compound  space group  case  theory  mean atomic volume [Å3/atom]  experimental value
γ-copper(I) bromide  F-43m, no. 216  +1% biaxial strain in the (001) plane  r2SCAN  23  unstrained CuBr (F-43m): volume = 23.03 Å³/atom (diffraction)
CoNi₃GeSi₃  Pm, no. 6  -  PBEsol  12  -
WTiCN  P-3m1, no. 164  -1.5% biaxial strain in the (0001) plane  PBEsol  10  -
ordered Hf₀.₂₅Ti₀.₇₅Si  Pm, no. 6  -  PET-OMat-S (machine-learned potential)  16  -